DFT results

Compound & Space group & System & Functional & Remark & Result & measured \\
\hline
hcp titanium & - & - & EAM (force field) & - & modulus of rigidity (Hill average) 48.89 GPa; aggregate Young's modulus Y (VRH) 128.0 GPa; single-crystal elastic constant C11 169.1 GPa; single-crystal elastic constant C12 83.07 GPa; single-crystal elastic constant C13 76.79 GPa; single-crystal elastic constant C33 192.4 GPa & shear modulus = 43.4 GPa (single crystal, Hill average of measured single-crystal constants), Young's modulus = 116 GPa (hcp), C11 = 162 GPa (hcp, single crystal), C12 = 92 GPa (hcp), C13 = 66 GPa (single crystal), C33 = 181 GPa (hcp) \\
rock salt cadmium sulfide & Fm-3m & - & DFT (r2SCAN) & - & modulus of rigidity (Hill average) 37.19 GPa; aggregate Young's modulus Y (VRH) 96.99 GPa; single-crystal elastic constant C11 134.6 GPa; single-crystal elastic constant C12 56.48 GPa; single-crystal elastic constant C44 35.98 GPa & CdS (hexagonal, P63mc): shear modulus = 15 GPa (polycrystal, 293 K), Young's modulus = 42 GPa (polycrystal, 293 K) \\
CsCl-type LaHg & Pm-3m & - & PET-MAD-S 1.6 (machine-learned potential) & - & modulus of rigidity (Hill average) 14.57 GPa; aggregate Young's modulus Y (VRH) 39.89 GPa; single-crystal elastic constant C11 59.94 GPa; single-crystal elastic constant C12 46.28 GPa; single-crystal elastic constant C44 24.06 GPa; νH 0.369 & - \\
PtAgCuCo & Pmmm & - & PET-OMat-S (machine-learned potential) & - & modulus of rigidity (Hill average) 36.04 GPa; aggregate Young's modulus Y (VRH) 99.80 GPa; νH 0.384; polycrystalline longitudinal sound velocity 3.929 km s⁻¹; transverse acoustic velocity vT in polycrystalline form 1.702 km s⁻¹; elastic-constant Debye temperature TD 236.4 K & - \\
InPb2N & P63/mmc & - & MACE-MPA-0 (machine-learned potential) & - & modulus of rigidity (Hill average) 10.52 GPa; aggregate Young's modulus Y (VRH) 28.66 GPa; single-crystal elastic constant C11 61.03 GPa; single-crystal elastic constant C12 29.60 GPa; single-crystal elastic constant C13 21.97 GPa; single-crystal elastic constant C33 47.29 GPa & - \\
Ag2InSbO5 & P4mm & - & CHGNet 0.3.0 (machine-learned potential) & - & modulus of rigidity (Hill average) 18.47 GPa; aggregate Young's modulus Y (VRH) 51.71 GPa; single-crystal elastic constant C11 162.6 GPa; single-crystal elastic constant C12 86.10 GPa; single-crystal elastic constant C13 53.15 GPa; single-crystal elastic constant C33 100.6 GPa & - \\
RuNiCuAl2 & I4mm & - & MACE-MPA-0 (machine-learned potential) & - & modulus of rigidity (Hill average) 57.48 GPa; aggregate Young's modulus Y (VRH) 152.9 GPa; single-crystal elastic constant C11 174.9 GPa; single-crystal elastic constant C12 147.7 GPa; single-crystal elastic constant C13 121.3 GPa; single-crystal elastic constant C33 217.7 GPa & - \\
wurtzite GaSb & P63mc & - & PET-OMat-S (machine-learned potential) & - & modulus of rigidity (Hill average) 27.45 GPa; aggregate Young's modulus Y (VRH) 68.04 GPa; single-crystal elastic constant C11 82.82 GPa; single-crystal elastic constant C12 28.50 GPa; single-crystal elastic constant C13 19.09 GPa; single-crystal elastic constant C33 92.91 GPa & GaSb (F-43m): shear modulus = 34.2 GPa (isotropic average of measured elastic constants), Young's modulus = 85 GPa (polycrystal, 298 K) \\
Pd3Au5 & I4/mmm & - & EAM (force field) & - & modulus of rigidity (Hill average) 35.57 GPa; aggregate Young's modulus Y (VRH) 99.96 GPa; single-crystal elastic constant C11 236.1 GPa; single-crystal elastic constant C12 129.8 GPa; single-crystal elastic constant C13 162.4 GPa; single-crystal elastic constant C33 198.9 GPa & - \\
Na4Cl3Br & I4/mmm & - & MACE-MPA-0+D3(BJ) (machine-learned potential) & - & modulus of rigidity (Hill average) 15.46 GPa; aggregate Young's modulus Y (VRH) 38.05 GPa; single-crystal elastic constant C11 52.76 GPa; single-crystal elastic constant C12 8.46 GPa; single-crystal elastic constant C13 8.72 GPa; single-crystal elastic constant C33 54.43 GPa & - \\
Pb3Ge2Sn & P3m1 & - & PET-MAD-S 1.6 (machine-learned potential) & - & modulus of rigidity (Hill average) 17.20 GPa; aggregate Young's modulus Y (VRH) 45.41 GPa; single-crystal elastic constant C11 66.98 GPa; single-crystal elastic constant C12 31.28 GPa; single-crystal elastic constant C13 28.15 GPa; single-crystal elastic constant C33 69.76 GPa & - \\
TaC & F-43m & - & PET-OMat-S (machine-learned potential) & - & modulus of rigidity (Hill average) 57.88 GPa; aggregate Young's modulus Y (VRH) 159.6 GPa; single-crystal elastic constant C11 281.2 GPa; single-crystal elastic constant C12 188.8 GPa; single-crystal elastic constant C44 67.32 GPa; νH 0.379 & TaC (Fm-3m): shear modulus = 216 GPa (room-temperature experiment of Brown et al. 1966), Young's modulus = 560 GPa; TaC (face centered cubic, Fm-3m): Poisson's ratio = 0.24 \\
ZrSiC2 & P-4m2 & - & SevenNet-0 (machine-learned potential) & doubtful: it relaxed to a cell whose proportions differ from the given one's by over 8% & modulus of rigidity (Hill average) 46.29 GPa; aggregate Young's modulus Y (VRH) 124.0 GPa; single-crystal elastic constant C11 300.9 GPa; single-crystal elastic constant C12 112.4 GPa; single-crystal elastic constant C13 122.3 GPa; single-crystal elastic constant C33 104.3 GPa & - \\
silicon carbide (SiC) & P-6m2 & - & DFT-PBE & - & modulus of rigidity (Hill average) 158.7 GPa; aggregate Young's modulus Y (VRH) 373.1 GPa; single-crystal elastic constant C11 464.1 GPa; single-crystal elastic constant C12 82.73 GPa; single-crystal elastic constant C13 28.96 GPa & SiC (α, P63mc): shear modulus = 177 GPa (ceramic, sintered), Young's modulus = 390 GPa (ceramic, sintered) \\
SrMnSO2 & P4/mmm & - & PET-OMat-S (machine-learned potential) & not the ground state & modulus of rigidity (Hill average) 38.16 GPa; aggregate Young's modulus Y (VRH) 98.40 GPa; single-crystal elastic constant C11 156.1 GPa; single-crystal elastic constant C12 93.73 GPa; single-crystal elastic constant C13 23.79 GPa; single-crystal elastic constant C33 128.6 GPa & - \\
HNiS2 & Cmcm & - & PET-OMat-S (machine-learned potential) & - & modulus of rigidity (Hill average) 25.40 GPa; aggregate Young's modulus Y (VRH) 68.51 GPa; νH 0.348; polycrystalline longitudinal sound velocity 5.519 km s⁻¹; transverse acoustic velocity vT in polycrystalline form 2.661 km s⁻¹; elastic-constant Debye temperature TD 366.7 K & - \\
WSTe & R3m & - & PBE+D3(BJ) & - & modulus of rigidity (Hill average) 42.67 GPa; aggregate Young's modulus Y (VRH) 103.7 GPa; single-crystal elastic constant C11 195.1 GPa; single-crystal elastic constant C12 36.27 GPa; single-crystal elastic constant C13 20.50 GPa & - \\
VCu2Sn & Ama2 & - & MACE-MPA-0 (machine-learned potential) & - & modulus of rigidity (Hill average) 38.87 GPa; aggregate Young's modulus Y (VRH) 104.1 GPa & - \\
In2Ga3P5 & R3m & - & GFN1-xTB (tight binding) & - & modulus of rigidity (Hill average) 33.23 GPa; aggregate Young's modulus Y (VRH) 86.21 GPa; single-crystal elastic constant C11 117.5 GPa; single-crystal elastic constant C12 46.22 GPa; single-crystal elastic constant C13 43.09 GPa; single-crystal elastic constant C33 138.4 GPa & - \\
Pd & Fm-3m & - & PET-OMat-S (machine-learned potential) & - & modulus of rigidity (Hill average) 36.21 GPa; aggregate Young's modulus Y (VRH) 101.0 GPa; single-crystal elastic constant C11 178.4 GPa; single-crystal elastic constant C12 149.6 GPa; single-crystal elastic constant C44 65.80 GPa; νH 0.394 & shear modulus = 43 GPa (polycrystal, 298 K, coarse-grained, ultrasonic), Young's modulus = 124 GPa (298 K), C11 = 234.1 GPa (fcc, 0 K), C12 = 176 GPa (single crystal, 300 K), C44 = 71.2 GPa (0 K, adiabatic), Poisson's ratio = 0.39 (polycrystal, 295 K) \\
B2 LiMg & Pm-3m & - & PET-MAD-S 1.6 (machine-learned potential) & - & modulus of rigidity (Hill average) 15.14 GPa; aggregate Young's modulus Y (VRH) 38.14 GPa; single-crystal elastic constant C11 34.64 GPa; single-crystal elastic constant C12 22.42 GPa; single-crystal elastic constant C44 27.31 GPa; νH 0.260 & - \\
LiInCo4Se8 & F-43m & - & DFT-PBEsol & - & modulus of rigidity (Hill average) 32.13 GPa; aggregate Young's modulus Y (VRH) 85.11 GPa; single-crystal elastic constant C11 109.1 GPa; single-crystal elastic constant C12 66.72 GPa; single-crystal elastic constant C44 42.46 GPa; νH 0.325 & - \\
BaAl2HfO6 & P4/mmm & - & MACE-MPA-0+D3(BJ) (machine-learned potential) & - & modulus of rigidity (Hill average) 95.93 GPa; aggregate Young's modulus Y (VRH) 245.7 GPa; single-crystal elastic constant C11 285.6 GPa; single-crystal elastic constant C12 174.3 GPa; single-crystal elastic constant C13 109.1 GPa; single-crystal elastic constant C33 323.0 GPa & - \\
K3AgCr2O8 & P-3m1 & - & PET-OMat-S+D3(BJ) (machine-learned potential) & - & modulus of rigidity (Hill average) 12.37 GPa; aggregate Young's modulus Y (VRH) 33.28 GPa; single-crystal elastic constant C11 54.85 GPa; single-crystal elastic constant C12 28.71 GPa; single-crystal elastic constant C13 19.93 GPa; single-crystal elastic constant C33 76.36 GPa & - \\
MnFePtNi5 & P4/mmm & - & MACE-MPA-0 (machine-learned potential) & - & modulus of rigidity (Hill average) 95.47 GPa; aggregate Young's modulus Y (VRH) 246.8 GPa; single-crystal elastic constant C11 289.6 GPa; single-crystal elastic constant C12 153.3 GPa; single-crystal elastic constant C13 158.0 GPa; single-crystal elastic constant C33 269.1 GPa & - \\
cubic lead titanate & - & relaxed from Pmmm & MACE-MPA-0 (machine-learned potential) & - & modulus of rigidity (Hill average) 89.13 GPa; aggregate Young's modulus Y (VRH) 228.8 GPa; νH 0.283; polycrystalline longitudinal sound velocity 6.067 km s⁻¹; transverse acoustic velocity vT in polycrystalline form 3.335 km s⁻¹; elastic-constant Debye temperature TD 476.1 K & PbTiO3 (P4mm): Young's modulus = 81 GPa (298 K); PbTiO3 (phase not stated): Poisson's ratio = 0.2 (approximate, ceramic with PbTiO3 main phase); PbTiO3 (P4mm): Debye temperature = 337 K (polycrystal, calorimetric, specific heat) \\
half-Heusler ScAuSn & F-43m & - & DFT-PBE & - & modulus of rigidity (Hill average) 43.72 GPa; aggregate Young's modulus Y (VRH) 112.8 GPa; single-crystal elastic constant C11 131.7 GPa; single-crystal elastic constant C12 68.54 GPa; single-crystal elastic constant C44 54.37 GPa; νH 0.290 & - \\
PtSi & P63mc & - & DFT-PBE & - & modulus of rigidity (Hill average) 9.72 GPa; aggregate Young's modulus Y (VRH) 28.25 GPa; E − E(Pnma) 269.4 meV/atom & - \\
Na3AgO & Pm-3m & - & MACE-MPA-0 (machine-learned potential) & - & modulus of rigidity (Hill average) 18.54 GPa; aggregate Young's modulus Y (VRH) 46.54 GPa; single-crystal elastic constant C11 56.90 GPa; single-crystal elastic constant C12 19.06 GPa; single-crystal elastic constant C44 18.29 GPa; νH 0.255 & - \\
rock salt lead selenide & - & - & revTPSS & - & modulus of rigidity (Hill average) 28.38 GPa; aggregate Young's modulus Y (VRH) 72.19 GPa; single-crystal elastic constant C11 135.4 GPa; single-crystal elastic constant C12 11.38 GPa; single-crystal elastic constant C44 15.79 GPa & shear modulus = 25.3 GPa (300 K, from measured sound speeds, ultrasonic pulse-echo), Young's modulus = 64.8 GPa, C11 = 123.7 GPa (rock salt, 298 K), C12 = 19.3 GPa (300 K), C44 = 15.53 GPa (cubic, single crystal, 298 K) \\
InGaAs2 & P3m1 & - & DFT-PBE & doubtful & modulus of rigidity (Hill average) 28.39 GPa; aggregate Young's modulus Y (VRH) 72.24 GPa; single-crystal elastic constant C11 90.73 GPa; single-crystal elastic constant C12 39.16 GPa; single-crystal elastic constant C13 25.08 GPa; single-crystal elastic constant C33 116.1 GPa & - \\
Ta2HfNbCo6Al2 & P3m1 & - & MACE-MPA-0 (machine-learned potential) & - & modulus of rigidity (Hill average) 67.06 GPa; aggregate Young's modulus Y (VRH) 179.3 GPa; single-crystal elastic constant C11 319.8 GPa; single-crystal elastic constant C12 121.6 GPa; single-crystal elastic constant C13 125.7 GPa; single-crystal elastic constant C33 269.3 GPa & - \\